When Cd3ZnS3Te in Pm, no. 6 (+1% equibiaxial strain in (010)) is calculated with HSE06, the length of lattice vector a is 6.913 angstrom, the b-axis lattice constant is 4.183 angstrom, the c lattice constant is 7.342 angstrom, the mass density is 4.899 g/cm3, the mean nearest-neighbour distance is 2.497 angstrom and the shortest bond length from S to its first coordination sphere is 2.347 angstrom.
We ran r2SCAN on ordered Sc0.5Ga0.5N in P3m1, no. 156 (-1.5% uniaxial deformation along [1-100]) and found that its length of lattice vector a is 3.339 angstrom, its c lattice constant is 5.296 angstrom, its mass density is 4.590 g/cm3, its mean nearest-neighbour distance is 1.984 angstrom, its shortest bond length from Ga to its first coordination sphere is 1.946 angstrom and its longest Ga–neighbour distance in the first coordination sphere is 2.020 angstrom.
We ran r2SCAN on Al5PBi2Sb2 in R3m, no. 160 (-0.8% equibiaxial strain in (0001)) and found that its length of lattice vector a is 4.286 angstrom, its c lattice constant is 53.23 angstrom, its mass density is 4.868 g/cm3, its mean nearest-neighbour distance is 2.591 angstrom, its shortest bond length from Bi to its first coordination sphere is 2.679 angstrom and its longest Bi–neighbour distance in the first coordination sphere is 2.736 angstrom.
When Co4NiPtGa6 in I4/mmm, no. 139 is calculated with r2SCAN, the length of lattice vector a is 3.887 angstrom, the c lattice constant is 19.35 angstrom, the mass density is 10.32 g/cm3, the mean nearest-neighbour distance is 2.491 angstrom, the shortest bond length from Ga to its first coordination sphere is 2.461 angstrom and the longest Ga–neighbour distance in the first coordination sphere is 3.049 angstrom.
When FeRh2In in R-3m, no. 166 (-1% equibiaxial strain in (0001)) is calculated with r2SCAN (remark: not the ground state), the length of lattice vector a is 4.340 angstrom, the c lattice constant is 10.87 angstrom, the mass density is 10.58 g/cm3, the mean nearest-neighbour distance is 2.661 angstrom, the shortest bond length from In to its first coordination sphere is 2.673 angstrom and the longest In–neighbour distance in the first coordination sphere is 2.694 angstrom.
We ran r2SCAN on ZnAs in Pbca (at 16 GPa) and found that its length of lattice vector a is 5.372 angstrom, its b-axis lattice constant is 6.931 angstrom, its c lattice constant is 7.152 angstrom, its mass density is 6.999 g/cm3, its mean nearest-neighbour distance is 2.346 angstrom and its shortest bond length from As to its first coordination sphere is 2.346 angstrom. Experiment gives ZnAs (Pbca) a = 5.677, b = 7.28, c = 7.559 Å (X-ray diffraction, on the paper's own axes).
When Zr2Ir in I4/mmm, no. 139 is calculated with r2SCAN, the length of lattice vector a is 3.322 angstrom, the c lattice constant is 10.50 angstrom, the mass density is 10.74 g/cm3 and the mean nearest-neighbour distance is 2.853 angstrom.
We ran HSE06 on VSnO4 in Cmmm, no. 65 and found that its length of lattice vector a is 6.456 angstrom, its b-axis lattice constant is 6.506 angstrom, its c lattice constant is 3.089 angstrom, its mass density is 5.981 g/cm3, its mean nearest-neighbour distance is 1.936 angstrom and its average bond length from V to its 6 closest atoms is 1.935 angstrom.
When TaVGa in Imma, no. 74 (+0.5% equibiaxial strain in (100)) is calculated with r2SCAN, the length of lattice vector a is 4.923 angstrom, the b-axis lattice constant is 5.074 angstrom, the c lattice constant is 7.291 angstrom, the mass density is 11.00 g/cm3, the mean nearest-neighbour distance is 2.638 angstrom and the shortest bond length from V to its first coordination sphere is 2.462 angstrom.
When CdI2-type VI2 (-3% uniaxial deformation along [1-100]) is calculated with HSE06+D3, the length of lattice vector a is 4.018 angstrom, the c lattice constant is 6.931 angstrom, the mass density is 5.129 g/cm3, the mean nearest-neighbour distance is 2.825 angstrom, the shortest bond length from V to its first coordination sphere is 2.825 angstrom and the longest V–neighbour distance in the first coordination sphere is 2.849 angstrom. When unstrained VI2 (CdI2 type, P-3m1) is measured, a = 4.058, c = 6.753 Å. When unstrained VI2 (P-3m1) is measured, the density is 5.25 g/cm³ (X-ray density).
We ran PBEsol on NbGaF6 in P312, no. 149 (remark: doubtful) and found that its length of lattice vector a is 5.617 angstrom and its c lattice constant is 5.452 angstrom.
When PNO2F6 in C2/m, no. 12 is calculated with HSE06+D3 (remark: doubtful: two programs disagree under rVV10), the length of lattice vector a is 8.733 angstrom, the shortest bond length from N to its first coordination sphere is 1.122 angstrom and the longest N–neighbour distance in the first coordination sphere is 1.122 angstrom.
We ran r2SCAN on greenockite (CdS) (+1% uniaxial deformation along [0001]) and found that its length of lattice vector a is 4.154 angstrom, its c lattice constant is 6.841 angstrom, its mass density is 4.693 g/cm3, its mean nearest-neighbour distance is 2.549 angstrom, its shortest bond length from S to its first coordination sphere is 2.549 angstrom and its longest S–neighbour distance in the first coordination sphere is 2.557 angstrom. Measurements on unstrained CdS (greenockite, hexagonal, P63mc) find a density of 4.82 g/cm³. Measurements on unstrained CdS (wurtzite, P63mc) find a = 4.135, c = 6.712 Å (298 K, X-ray diffraction).
We ran r2SCAN on L12 Ni3Ge (+1.6% uniaxial deformation along [111]) and found that its length of lattice vector a is 3.542 angstrom, its mass density is 9.295 g/cm3, its mean nearest-neighbour distance is 2.488 angstrom, its shortest bond length from Ge to its first coordination sphere is 2.488 angstrom, its longest Ge–neighbour distance in the first coordination sphere is 2.521 angstrom and its mean strain normal to the load axis is -0.401 %. In experiments on unstrained Ni3Ge (ordered Cu3Au type, Pm-3m), a = 3.57 Å.
We ran r2SCAN on In2AlGaP3As in Cm, no. 8 (-1% equibiaxial strain in (010)) and found that its length of lattice vector a is 8.021 angstrom, its b-axis lattice constant is 8.128 angstrom, its c lattice constant is 5.701 angstrom, its mass density is 4.416 g/cm3, its mean nearest-neighbour distance is 2.427 angstrom and its shortest bond length from Al to its first coordination sphere is 2.378 angstrom.
When TaVPt2Al2 in P-4m2, no. 115 is calculated with r2SCAN, the length of lattice vector a is 4.209 angstrom, the c lattice constant is 5.944 angstrom, the mass density is 10.66 g/cm3 and the mean nearest-neighbour distance is 2.570 angstrom.